Calculations on rhombohedral HgMg4STe4 (R3m, rhombohedral) with LDA yield a calculated smallest valence-to-conduction band gap at the same k-point of 0.499 eV.
When Na2O4Te (phase not stated) is measured, the formation enthalpy is -1309 kJ/mol. With r2SCAN+rVV10, we obtain for tetragonal Na2O4Te (I4/mmm, tetragonal) (remark: doubtful: it includes the strain energy of another functional's geometry) a ΔE_f of -1.58 eV/atom.
Calculations on tetragonal LaMg4Si3 (P4/mmm, tetragonal) with PET-MAD-S 1.6 (machine-learned potential) yield an elastic modulus C44 of 41.44 GPa, a ν (Hill average) of 0.222, a longitudinal acoustic velocity (polycrystalline average) of 6.198 km s⁻¹, a speed of sound (shear waves, polycrystal) of 3.705 km s⁻¹ and a Debye characteristic temperature from elastic data of 440.6 K.
Calculations on Li2O (Fm-3m) (-4.5% biaxial strain in the (110) plane) with PBEsol yield an E_strained − E_unstrained of 23.70 meV per atom and a mean in-plane normal stress in the tension-positive convention of -10.61 GPa.
Calculations on tetragonal BaMgO2 (P4/mmm, tetragonal) with rigid-ion Morse (force field) yield an atomic volume of 16.5 Å³ per atom.
Experimentally, HgTe (zinc blende, F-43m) has a highest zone-centre phonon of 116 cm⁻¹ (film, 1.5 K, resonant Raman scattering). With r2SCAN, we obtain for cinnabar HgTe (+2% equibiaxial strain in (11-20)) (remark: without LO-TO splitting) a highest phonon wavenumber at q = 0 (without LO–TO splitting) of 179 cm-1.
Calculations on monoclinic CaO7Ti2Zr (C2, monoclinic) with MACE-MPA-0 (machine-learned potential) yield a K_0 of 120 GPa.
With optB88-vdW, we obtain for trigonal Pt2S3Se3Ti (P3m1, trigonal) (-3% equibiaxial strain in (0001)) an electronic density of states near the Fermi level (within about 0.2 eV) of 0.112 states/eV per atom, an E_strained − E_unstrained of 18.76 meV per atom and a mean in-plane normal stress in the tension-positive convention of -4.786 GPa.